Calculations on AgPdF6 in P-1 with DFT-r2SCAN yield a Bader volume averaged over Ag sites of 14.9 Å³, a Bader volume averaged over Pd sites of 10.4 Å³ and a Bader volume averaged over F sites of 13.5 Å³. Calculations on Zr2Ni2Cu2InAl in P-4m2 with DFT-r2SCAN yield a wavelength of the dip in R(λ) of 520 nm and a R at the reflectance dip of 39 %. Calculations on rhombohedral CsBi(SeO4)2 in R-3, #148 with r2SCAN shifted to the HSE06 gap + spin-orbit coupling yield a direct-transition absorption onset at α = 1 × 10⁴ cm⁻¹ of 4.43 eV, a calculated offset of the absorption onset above the band gap of 0.05 eV, a direct-transition absorption onset at α = 10 × 10⁴ cm⁻¹ of 4.55 eV, a direct absorption coefficient at 589 nm of 0.00 per μm and an ideal solar cell efficiency for a 0.5 μm thick absorber with direct absorption only of 0.0 %. With r2SCAN shifted to the HSE06 gap, we obtain for monoclinic Li2Sn(OH)6·2H2O in P2_1/c, #14 a refractive index at 589 nm for light polarized along b of 1.56, a real part of the refractive index at 589 nm with the electric field 29° off the a axis of 1.56 and a RI at 589 nm (47° from the c axis) of 1.57. Calculations on hexagonal YbNb3O6 in P6_322, #182 with DFT-r2SCAN yield an enthalpy of formation of -2.91 eV atom⁻¹. With DFT-r2SCAN, we obtain for orthorhombic K2SbCl3F2 in P2_12_12_1, #19 a V/N of 25.0 A^3/atom. Experimentally, it has a volume of 24.95 Å³/atom (296 K, diffraction). Calculations on orthorhombic chromium(V) fluoride in P2_12_12_1, #19 with r2SCAN+U+rVV10 yield a ΔE_hull of 9 meV/atom and a calculated density of 3.01 g/cc. Calculations on LaUO2(CN2) in Cm with DFT-r2SCAN yield a hole effective mass along the b axis of 10 m_e and a hole effective mass at 4° from the c axis of 23 m_e. Calculations on tetragonal Fr2RbTaPo4 in I-42m, #121 with r2SCAN+rVV10 yield a calculated density of 6.58 g/cc and a formation energy per atom including spin-orbit coupling of -0.616 eV atom⁻¹. With r2SCAN+rVV10, we obtain for orthorhombic La3PSe6 in Cmc2_1, #36 an enthalpy of formation of -1.71 eV atom⁻¹. With DFT-r2SCAN, we obtain for tetragonal RhPt6Au in P4/mmm, #123 an Im ε_inter at ħω = 3 eV of 12 and an Im ε_inter at ħω = 5 eV of 4.6. With r2SCAN + spin-orbit coupling, we obtain for rhombohedral Cu2PtBr6 in R-3, #148 a spin splitting of the valence band of 0.00 meV, a spin-splitting parameter α of the valence band of 0.00 eV Å, a conduction-band spin splitting Δc of 0.00 meV and a SOC-induced spin-splitting parameter α (conduction band) of 0.00 eV Å. With DFT-r2SCAN, we obtain for orthorhombic Sc2MgNb in Cmmm, #65 a V/N of 21.9 A^3/atom. With DFT-HSE06, we obtain for cubic NaPb2IO6 in Fm-3m, #225 a calculated direct gap Eg^dir of 4.27 eV, a calculated electronic band gap Eg with SOC included of 3.86 eV and a calculated minimum vertical band gap in the presence of SOC of 3.86 eV. Calculations on monoclinic Ba5Cr3O13 in P2_1, #4 with DFT-HSE06 yield a calculated direct gap Eg^dir of 1.70 eV. With DFT-r2SCAN, we obtain for tetragonal BaAu2GaGe in I-4m2, #119 a Ba 5d contribution to N(EF) in states per eV per Ba atom of 0.53, an Au 5d contribution to N(EF) in states per eV per Au atom of 0.10, a Ga 4s contribution to N(EF) in states per eV per Ga atom of 0.084, a Ga 4p contribution to N(EF) in states per eV per Ga atom of 0.54, a Ge 4s contribution to N(EF) in states per eV per Ge atom of 0.063 and a Ge 4p contribution to N(EF) in states per eV per Ge atom of 0.47.